{"compound": "ZnCdTe2", "space_group": "R3m, No. 160", "method": "PBE+D3(BJ)", "remark": "doubtful: the gap is so narrow that the bands may be crossed or inverted", "theoretical minimum direct band gap [eV]": 0.238}
{"compound": "AlCu", "space_group": "R-3m, No. 166", "method": "DFT (PBE)", "D(E) averaged from about 0.2 eV below to about 0.2 eV above EF [states/eV per atom]": 0.310, "Fermi-surface average of vF [10⁵ m/s]": 9.481}
{"compound": "TiRuO4", "space_group": "P21/c", "system": "at 2.5 GPa", "method": "MACE-MPA-0 (machine-learned potential)", "cell volume per atom [Å³ per atom]": 9.9}
{"compound": "Na3Mn6O13", "space_group": "C2/m, No. 12", "method": "r2SCAN meta-GGA", "theoretical Eg sampled on the k-grid (possibly larger than the full-zone gap, set to 0 when less than 0.1 eV) [eV]": 0.00}
{"compound": "In2Al4NAs5", "space_group": "P3m1, No. 156", "method": "PET-MAD-S 1.6 (machine-learned potential)", "ΔEf [eV/atom]": -0.46}
{"compound": "benitoite (BaTiSi3O9)", "system": "under biaxial strain of +0.5% in the (10-10) plane", "method": "DFT (PBEsol)", "theoretical minimum direct band gap [eV]": 3.284}
{"compound": "bcc W", "observed": "volume = 15.85 Å³/atom (diffraction)", "method": "DFT (PBEsol)", "cell volume per atom [Å³ per atom]": 15.7}
{"compound": "HfSn3Se6S2", "system": "2D form, under an in-plane biaxial strain of +0.75%", "method": "r2SCAN meta-GGA", "elastic strain energy [meV per atom]": 1.139, "average in-plane stress (tensile positive) [N/m]": 0.621}
{"compound": "Mn3Sn", "space_group": "P6_3/mmc, No. 194", "system": "collinear AFM, moments changing sign from one (0001) plane to the next", "method": "DFT (PBE)", "remark": "doubtful: it includes the strain energy of another functional's geometry", "ΔE vs. FM start [meV per Mn atom]": -41.00}
{"compound": "MgZnAl4O8", "space_group": "F-43m, No. 216", "system": "pressurized to 20 GPa", "method": "SCAN", "direction-averaged hole mass mh (harmonic mean) [m0]": 1.154}
{"compound": "Hg3S2Se", "space_group": "P3m1, No. 156", "method": "DFT-LDA", "B0 [GPa]": 63}
{"compound": "CoPtNi2Si4", "space_group": "Pm, No. 6", "system": "uniaxial strain ε = -2% along [001]", "method": "r2SCAN meta-GGA", "longest Ni bond length in the first coordination shell [Å]": 2.750, "average transverse strain [%]": 0.639}
{"compound": "Cd4Ga2O7", "space_group": "P6_3/mmc, No. 194", "system": "keeping the Zn4Ga2O7 lattice", "method": "DFT (PBEsol)", "theoretical band gap Eg [eV]": 0.00}
{"compound": "Nb2Ru4CuAl3", "space_group": "Amm2", "method": "DFT (PBE)", "D(E) averaged from about 0.2 eV below to about 0.2 eV above EF [states/eV per atom]": 0.541}
{"compound": "TiNbSiGe", "space_group": "Pmm2, No. 25", "system": "+2% (001) biaxial strain, out-of-plane dimension fixed", "method": "r2SCAN meta-GGA", "theoretical band gap Eg [eV]": 0.00}
{"compound": "TiNbO4", "space_group": "Cmmm, No. 65", "method": "r2SCAN meta-GGA", "D(E) averaged from about 0.2 eV below to about 0.2 eV above EF [states/eV per atom]": 0.551}
{"compound": "Pb4S2SeTe", "space_group": "Pmm2, No. 25", "system": "pressurized to 1 GPa", "method": "PBE0@PBE", "theoretical minimum direct band gap [eV]": 1.198}
{"compound": "hexagonal CrSi2", "system": "under biaxial strain of -0.75% in the (0001) plane", "observed": "CrSi2 (P6222): highest zone-centre phonon = 456 cm⁻¹ (the highest Raman-active mode, at 295 K, by Raman spectroscopy, on a single crystal)", "method": "DFT (PBE)", "remark": "without LO-TO splitting", "maximum zone-center phonon frequency (no LO-TO splitting) [cm^-1]": 471}
{"compound": "InVCSn", "space_group": "P3m1", "system": "at 2 GPa", "method": "DFT (PBE)", "D(E) averaged from about 0.2 eV below to about 0.2 eV above EF [states/eV per atom]": 0.602, "degree of spin polarisation around EF [%]": 27.11, "maximum site-projected spin moment [μB]": 0.250}
{"compound": "alpha-cristobalite-like CO2", "space_group": "P41212", "system": "at 4 GPa", "method": "GW (G₀W₀@PBE)", "theoretical band gap Eg [eV]": 9.65}
{"compound": "GeS2", "space_group": "I-42d, No. 122", "system": "uniaxial strain ε = +2% along [110]", "method": "DFT (PBE)", "elastic strain energy [meV per atom]": 0.469, "tension-positive uniaxial stress [GPa]": 0.378}
{"compound": "Hf5Ga3", "space_group": "P6_3/mcm, No. 193", "system": "under biaxial strain of -1.2% in the (0001) plane", "observed": "unstrained Hf5Ga3 (P63/mcm): volume = 19.48 Å³/atom (diffraction)", "method": "r2SCAN meta-GGA", "cell volume per atom [Å³ per atom]": 19.1}
{"compound": "ScIn2AlN4", "space_group": "Pmmm, No. 47", "method": "PBE0", "theoretical band gap Eg [eV]": 2.58}
{"compound": "Sn3GeSi2N8", "space_group": "Imm2", "method": "DFT (PBEsol)", "cell length a [Å]": 5.977, "b-axis length [Å]": 6.068, "unit cell dimension c [Å]": 8.493, "mass density [g cm⁻³]": 6.436, "mean NN distance [Å]": 1.948, "min. Sn–1NN distance [Å]": 2.015}